{"formula": "hexagonal diamond tin", "sg": "P63/mmc", "xc": "GFN1-xTB (tight binding)", "highest phonon frequency at q = 0 for the cell used in the calculation [cm-1]": 224.4}
{"formula": "NiTiO3", "sg": "R3c", "xc": "PBE", "remark": "not the ground state", "net magnetization [Bohr magnetons per atom]": 0.40, "experiment": "NiTiO3 (R-3): saturation moment per atom 0.446 μB (in a saturating field, 1.5 K, pulsed-field magnetisation)"}
{"formula": "Rh", "sg": "Fm-3m", "case": "(001) surface, 23.0 Å film", "xc": "WC", "work function [eV]": 5.20, "experiment": "Rh (Fm-3m): work function 4.98 eV (thermionic emission)"}
{"formula": "orthorhombic scandia", "sg": "Pbcn", "xc": "PBE", "average electron effective mass [m_0]": 1.47}
{"formula": "L10 NiCu", "case": "(110) facet, 8.7 Å thick layer", "xc": "PBEsol", "surface energy γ [J/m^2]": 2.31}
{"formula": "tetragonal ordered Mg0.2Hg0.8S", "sg": "I-4m2", "xc": "PBEsol", "unit cell dimension a [Å]": 4.147, "c-axis lattice parameter [Å]": 28.92, "density [g cm⁻³]": 6.589, "avg. NN distance rNN [Å]": 2.519, "minimum interatomic distance [Å]": 2.452}
{"formula": "Hf2CN", "sg": "P4/mmm", "case": "(110) surface, 6.8 Å film", "xc": "PBEsol", "electronic DOS in a window of about ±0.2 eV centered on the Fermi energy [states/eV per atom]": 0.262}
{"formula": "Janus SnSSe", "sg": "P3m1", "case": "sheet, 4 layers", "xc": "PBE+D3(BJ)", "calculated E_gap [eV]": 0.45, "experiment": "SnSSe (alloy, P-3m1): band gap 1.59 eV (nanostructure, diffuse reflectance)"}
{"formula": "Ga2InP2As", "case": "(100)-oriented film, film thickness ~8 Å, plane indexed on the ordered lattice, Sb replacing the outermost As atoms", "xc": "PBE", "electron affinity [eV]": 3.80}
{"formula": "rhombohedral cesium germanium tribromide", "xc": "GLLB-SC", "calculated E_gap [eV]": 2.51}
{"formula": "trigonal strontium cerate", "sg": "P3m1", "case": "(11-20) facet, 3.9 Å thick layer", "xc": "HSE06", "calculated E_gap [eV]": 3.77}
{"formula": "orthorhombic ordered Hf0.25Zr0.75Se2", "sg": "C222", "xc": "GFN1-xTB (tight binding)", "cell volume per atom [Å^3/atom]": 26.3}
{"formula": "fluorite calcium fluoride", "xc": "PBE", "calculated E_gap [eV]": 7.14, "experiment": "band gap 12.0 eV (fluorite)"}
{"formula": "trigonal ordered W0.5Mo0.5N", "sg": "P3m1", "xc": "PET-OMAD-S (machine-learned potential)", "C44 [GPa]": 56.98}
{"formula": "Cd2Mg5Hg3S8TeSe", "sg": "Pm", "xc": "PBE+D3(BJ)", "remark": "doubtful: it includes the strain energy of another functional's geometry", "heat of formation [eV atom⁻¹]": -0.85}
{"formula": "monoclinic ordered Si0.5Ge0.5", "sg": "Cm", "case": "neutral silicon vacancy (next to 2 Ge and 2 Si), supercell size: 30 atoms, chemical potential limit: Ge-rich", "xc": "PET-MAD-S 1.6 (machine-learned potential)", "E_f [eV]": 3.36}
{"formula": "orthorhombic Al3P2As", "sg": "Imm2", "xc": "PET-OMat-S (machine-learned potential)", "bulk modulus K [GPa]": 77}
{"formula": "NaCl-type lutetium monoselenide", "xc": "PET-OMAD-S (machine-learned potential)", "C11 [GPa]": 154.7, "C12 [GPa]": 15.81, "C44 [GPa]": -15.74}
{"formula": "monoclinic ordered Sn0.5Ge0.5SSe", "sg": "P2/m", "case": "2D form, layer count 1", "xc": "PBE+D3(BJ)", "ionisation energy [eV]": 5.79}
{"formula": "orthorhombic ordered Mg0.6Zn0.4O", "sg": "Immm", "xc": "PBEsol", "cell volume per atom [Å^3/atom]": 9.5}
{"formula": "orthorhombic Ga3PAsSb", "sg": "Imm2", "case": "neutral phosphorus antisite on the antimony site, 30-atom simulation cell", "xc": "PBEsol", "average displacement of first-nearest-neighbor atoms away from the defect site [Å]": -0.200, "maximum displacement of a host atom from its unrelaxed position [Å]": 0.211}
{"formula": "orthorhombic Ti4CN", "sg": "Cmmm", "xc": "PBEsol", "electronic DOS in a window of about ±0.4 eV centered on the Fermi energy [states/eV per atom]": 0.574}
{"formula": "1T-SnSe2", "sg": "P-3m1", "case": "sheet, 3 layers", "xc": "PBE+D3(BJ)", "calculated smallest valence-to-conduction band gap at the same k-point [eV]": 0.913, "experiment": "bulk SnSe2 (P-3m1): smallest direct gap 1.62 eV (optical measurement)"}
{"formula": "monoclinic ordered Sc0.8In0.2N", "sg": "C2/m", "xc": "PBEsol", "mh* (harmonic average over directions) [m_0]": 0.511, "G_Hill [GPa]": 140.6, "E_Hill [GPa]": 343.4, "νH": 0.221, "longitudinal wave velocity of the polycrystalline aggregate [km/s]": 8.626}